How well do first-principles methods describe alpha-Mg?

Debye temperature. Calculations give 384.5 K with PBE, 393.6 K with PBEsol, 347.4 K with EAM (force field), 398.4 K with PET-MAD-S 1.6 (machine-learned potential), 385.1 K with vdW-DF2, 381.6 K with MACE-MPA-0 (machine-learned potential), 388 K with PET-OMAD-S (machine-learned potential), 395 K with revPBE, 415.6 K with r²SCAN, 398.3 K with LDA, 383.4 K with MEAM (force field), 387.9 K with PET-OMat-S (machine-learned potential) and 368.6 K with BLYP. Measurements give 330 K (hcp, 298 K, calorimetric) and 406 K.

Resistivity at 300 K. Calculations give 3.795 μΩ cm with PBEsol and 4.144 μΩ cm with r²SCAN. Measurements give 4.46 μΩ cm (hcp, 293 K).

Volume. Calculations give 22.49 Å³/atom with PBEsol, 22.71 Å³/atom with PBE0, 21.23 Å³/atom with revPBE+D3, 22.55 Å³/atom with r²SCAN, 22.44 Å³/atom with rVV10, 23.59 Å³/atom with RPBE, 23.07 Å³/atom with PBEsol, at 300 K with vibrations, on the crystal relaxed again in that, 22.67 Å³/atom with PET-OMat-S (machine-learned potential), 22.85 Å³/atom with HSE06, 22.75 Å³/atom with TPSS, 21.29 Å³/atom with HSE06+D3, 22.29 Å³/atom with LAK, 23.4 Å³/atom with RPBE+D3 and 22.77 Å³/atom with optB88-vdW. Measurements give 23.79 Å³/atom (diffraction).

Density. Calculations give 1.859 g/cm³ with LDA, 1.794 g/cm³ with r²SCAN, 1.794 g/cm³ with PBEsol, 1.764 g/cm³ with PBE and 1.8 g/cm³ with r²SCAN+rVV10. Measurements give 1.74 g/cm³ (cast), 1.738 g/cm³ (hcp, 293 K) and 1.741 g/cm³ (printed as specific gravity).

C33. Calculations give 61.5 GPa with BEEF-vdW, 69.73 GPa with MEAM (force field), 56.54 GPa with PET-OMat-S (machine-learned potential), 62 GPa with optB86b-vdW, 60.2 GPa with rev-vdW-DF2, 71.2 GPa with LDA, 69.74 GPa with PBEsol, 73.11 GPa with PET-MAD-S 1.6 (machine-learned potential), 56.4 GPa with optB88-vdW, 76.3 GPa with PBE0, 75.6 GPa with r²SCAN, 72.09 GPa with MACE-MPA-0 (machine-learned potential), 66.08 GPa with PBE and 72.7 GPa with HSE06. In the lab it is 59.4 GPa (hexagonal, single crystal), 61.7 GPa (experimental value quoted from the AIP Handbook) and 61.5 GPa (hexagonal, single crystal, 298 K, adiabatic).

Lattice constant a. Calculations give 3.176 Å with rev-vdW-DF2, 3.186 Å with BEEF-vdW, 3.222 Å with B3LYP, 3.213 Å with HSE06, 3.154 Å with r²SCAN+D3, 3.132 Å with LDA, 3.175 Å with r²SCAN+D4, 3.197 Å with PBE0, 3.186 Å with vdW-DF-cx, 3.154 Å with LAK, 3.174 Å with r²SCAN, 3.199 Å with PBE, 3.177 Å with PBEsol and 3.166 Å with rVV10. Experiment gives 3.209 Å (hcp, 298 K), 3.209 Å (hcp, 300 K) and 3.21 Å (hex).

C44. Calculations give 19.07 GPa with PBEsol, 22.2 GPa with HSE06, 18.27 GPa with PET-OMAD-S (machine-learned potential), 13.9 GPa with vdW-DF2, 22.12 GPa with r²SCAN, 21.2 GPa with PBE+D3, 22.1 GPa with OFR2, 19.6 GPa with LDA, 19.4 GPa with revTPSS, 22.8 GPa with MS2, 18.16 GPa with PBE, 18.24 GPa with MACE-MPA-0 (machine-learned potential), 18.83 GPa with PET-OMat-S (machine-learned potential) and 16.1 GPa with optB88-vdW. In the lab it is 16.32 GPa (hcp, single crystal, 298 K, adiabatic).

Thermal expansion at 300 K. Calculations give 26.32 10⁻⁶/K with PET-OMAD-S (machine-learned potential), 23.25 10⁻⁶/K with LDA, 24.4 10⁻⁶/K with PBE and 23.02 10⁻⁶/K with PBEsol. Measurements give 24.8 10⁻⁶/K (hcp, polycrystal, 298 K) and 27 10⁻⁶/K (approximate).

Poisson's ratio. Calculations give 0.276 with revTPSS, 0.31 with EAM (force field), 0.274 with PBEsol, 0.26 with r²SCAN, 0.249 with r²SCANh, 0.28 with AM05, 0.251 with LAK, 0.289 with rVV10, 0.277 with PBE, 0.266 with HSE06, 0.282 with MEAM (force field), 0.277 with LDA, 0.274 with PBE+D3 and 0.233 with PBE0. Experiment gives 0.291 (A3, 298 K), 0.29 (>99% pure), 0.277 (hcp (A3)) and 0.28 (hcp).

Grüneisen parameter at 300 K. Calculations give 1.538 with PBE, 1.611 with PET-OMAD-S (machine-learned potential), 1.491 with PBEsol and 1.529 with LDA. Experiment gives 1.55 (hcp, 293 K).